- Ni4Ru3Co (P4/mmm), with the lattice vectors of CoPt3Ni4: r²SCAN magnetic moment per atom 0.7 μ_B/atom
- Zr2VFe3 (R-3m), at 8 GPa: GGA-PBEsol magnetic moment per atom 0.3 μ_B/atom
- ReNb2ZrS8 (P3m1), under biaxial strain of +0.8% in the (0001) plane: HISS magnetic moment per atom 0.2 μ_B/atom
- PbPd2Mn (Fm-3m), under biaxial strain of +1.2% in the (001) plane: TM magnetic moment per atom 1.1 μ_B/atom
- IrLu2MgO6 (R-3): r2SCAN+rVV10 magnetic moment per atom 0.1 μ_B/atom
- MnIr2 (Cmmm), +2.4% uniaxial strain along [010]: BEEF-vdW magnetic moment per atom 0.9 μ_B/atom
- MnCo3Ga4 (P4/mmm), +3% uniaxial strain along [001]: PBEsol+SOC magnetic moment per atom 0.3 μ_B/atom
- IrSc4Mg3 (P4/mmm): vdW-DF-cx (remark: doubtful) magnetic moment per atom 0.0 μ_B/atom
- alpha-Sr2VO4 (I4/mmm): TM magnetic moment per atom 0.1 μ_B/atom
- CoYSi (P4/nmm): revTPSS magnetic moment per atom 0.0 μ_B/atom
- K2NiF2Br2 (C2/m): GGA-PBEsol magnetic moment per atom 0.3 μ_B/atom
- IrBaSiO6 (P312): MN15-L magnetic moment per atom 0.3 μ_B/atom
- VMnFeSn (F-43m), on the lattice of TaMnFeSn: AM05 magnetic moment per atom 0.0 μ_B/atom
- Ga3Co4Mn (R-3m), under biaxial strain of -1.2% in the (0001) plane: GGA-PBEsol magnetic moment per atom 0.6 μ_B/atom
- Pt2FeTi (Fmmm): HSE magnetic moment per atom 0.8 μ_B/atom
- Ga4Mn (Im-3m), ε_biax = +2% in the (111) plane, all other strains zero: HSE magnetic moment per atom 0.0 μ_B/atom
- GaAu2Mn (Fm-3m), uniaxial strain ε = +2.4% along [110]: BLYP magnetic moment per atom 1.0 μ_B/atom
- tau-MnAl (P4/mmm), +0.5% uniaxial strain along [100]: r²SCAN magnetic moment per atom 1.4 μ_B/atom
- Ir3CoLa4Ge4 (I-42m): r²SCAN magnetic moment per atom 0.1 μ_B/atom
- HfVS3Se (P3m1): LDA (VWN) magnetic moment per atom 0.2 μ_B/atom
- Ni3Cu3Pt2 (Fmmm): r²SCAN magnetic moment per atom 0.3 μ_B/atom
- Mo2O2IBr3 (P1): TM (remark: doubtful) magnetic moment per atom 0.3 μ_B/atom
- Co2AlSi (Immm): DFT-LDA magnetic moment per atom 0.2 μ_B/atom
- B20 MnSi (P213), +2.25% biaxial strain in the (001) plane: DFT-LDA magnetic moment per atom 0.9 μ_B/atom [experimental value: unstrained MnSi (cubic B20, P213): saturation moment per atom 0.2 μB (single crystal, SQUID magnetometry)]